- NbAlN2 in P-3m1, -2.4% biaxial strain in the (0001) plane: r²SCAN (remark: without LO-TO splitting) highest zone-center phonon 754 cm-1
- Au in Fm$\bar{3}$m: SevenNet-0 (machine-learned potential) bulk modulus 135 GPa [experimental value: bulk modulus = 173 GPa]
- Sc$_2$H$_3$P$_3$O$_9$ in P6$_3$/m, +1.2% biaxial strain in the (0001) plane: PBE calculated band gap 4.61 eV
- IrCoSi in Pm: PBEsol density of states within about 0.4 eV of the Fermi level 0.758 states/eV per atom, spin polarisation near the Fermi level -3.10 %, largest spin moment on one atom 0.543 μB
- NiO in Fm-3m, at 20 GPa: PBE (remark: doubtful) calculated band gap 0.00 eV [experimental value: NiO (Fm-3m) at ambient pressure: band gap = 3.6 eV (direct)]
- FeSe in P4/nmm, +3% uniaxial strain along [110]: rev-vdW-DF2 (remark: doubtful) calculated band gap 0.00 eV
- Fe$_3$Co$_3$Ni$_4$ in P4mm: PBE volume 11.1 Å³/atom
- antifluorite Rb$_2$Te: HSE06 calculated band gap 2.63 eV [experimental value: Rb2Te (phase not stated): band gap = 3.3 eV]
- CdSn$_3$Te$_4$ in Pm$\bar{3}$m: r²SCAN calculated band gap 0.00 eV [experimental value: CdSn3Te4 (rock salt, Fm-3m): optical gap = 0.8 eV (film, 298 K, direct, approximate, optical transmission)]
- CdZnTe$_2$ in Pmm2, +1.5% biaxial strain in the (001) plane: bond-order (force field) volume 31.0 Å³/atom
- Mo$_2$S$_3$ in P2$_1$/m, +2.4% biaxial strain in the (100) plane: PBE volume 17.2 Å³/atom [experimental value: unstrained Mo2S3 (P21/m): volume = 16.48 Å³/atom (diffraction)]
- CoInNi in P3m1, on the lattice of CoAgNi: revPBE density of states within about 0.4 eV of the Fermi level 1.111 states/eV per atom, largest spin moment on one atom 1.526 μB
- ilmenite-type NiTiO$_3$, -2.4% uniaxial strain along [1-100]: PBE+U magnetic moment 0.40 μB/atom [experimental value: unstrained NiTiO3 (R-3): saturation moment per atom = 0.446 μB (in a saturating field, 1.5 K, pulsed-field magnetisation)]
- TiSiC$_2$ in P3m1: PBEsol volume 11.6 Å³/atom
- Al$_8$Se$_5$S$_3$ in P3m1: RPBE+D3 hole mass (harmonic mean over directions) 0.516 m_e
- calcite-type NiCO$_3$: PBE (remark: doubtful) calculated smallest direct gap 1.487 eV
- NiBr2 in P-3m1, started as C2/m: rev-vdW-DF2 magnetic moment 0.67 μB/atom
- TeMoO$_6$, atomically thin sheet, +4.5% biaxial strain in its plane: PBEsol (remark: doubtful: the gap is so narrow that the bands may be crossed or inverted) calculated band gap 0.09 eV
- 4H-SiC in P63mc, +0.75% biaxial strain in the (0001) plane: GFN1-xTB (tight binding) energy relative to the unstrained cell 1.916 meV/atom, mean in-plane stress, positive in tension 3.583 GPa
- wurtzite CdSe in P63mc, +1.5% uniaxial strain along [0001]: PBEsol (remark: without LO-TO splitting) highest zone-center phonon 182 cm-1
- Cr$_2$O$_3$ in R$\bar{3}$c, at 10 GPa: PBEsol largest spin moment on one atom 2.435 μB [experimental value: Cr2O3 (corundum, R-3c) at ambient pressure: ordered moment = 2.8 μB (for Cr, neutron diffraction)]
- SnHfSiO$_6$ in P2, -1% uniaxial strain along [010]: PBEsol volume 20.0 Å³/atom
- Ta$_4$ZrN$_5$ in P$\bar{6}$m2, on the lattice of Ta4NbN5: r²SCAN density of states within about 0.2 eV of the Fermi level 0.197 states/eV per atom
- Cu$_2$MnSnO$_4$ in I$\bar{4}$2m: PBE+U largest spin moment on one atom 4.445 μB